DFT results

With HSE06@PBE, we obtain for SnO (space group Cmc2_1, orthorhombic) a calculated E_g of 1.95 eV. Measurements on SnO (P4/nmm) find a band gap of 0.7 eV (indirect, approximate).
With PBE0@PBE, we obtain for a sheet of BiInSTe2 (remark: doubtful) a CBM depth below vacuum of 3.99 eV.
Calculations on Ba2TiSnO6 (space group P4/mmm, tetragonal) (-0.5% biaxial strain in the (001) plane) with DFT-LDA yield a hole conductivity effective mass (directional harmonic mean) of 1.281 m_0.
With r2SCAN meta-GGA, we obtain for Nb2CrSe4 (space group C2/m, monoclinic) (remark: doubtful) a volume of 18.9 Å^3/atom. Experimentally, it has a volume of 19.17 Å³/atom (diffraction).
Calculations on tetragonal CaSi2 with GGA-PBE yield a density of electronic states g(E) within roughly 0.2 eV on either side of the Fermi level of 0.261 states/eV per atom.
Calculations on hcp Ir with GFN1-xTB (tight binding) yield a volume of 15.4 Å^3/atom. When Ir (Fm-3m) is measured, the volume is 14.15 Å³/atom (diffraction).
Calculations on HfZr2Ta3N6 (space group Pmm2, orthorhombic) (+0.5% biaxial strain in the (010) plane) with GGA-PBEsol yield a density of electronic states g(E) within roughly 0.4 eV on either side of the Fermi level of 0.360 states/eV per atom.
Calculations on HgBe3S4 (space group Pm, monoclinic) (at 4.5 GPa) with PET-MAD-S 1.6 (machine-learned potential) yield a volume of 16.1 Å^3/atom.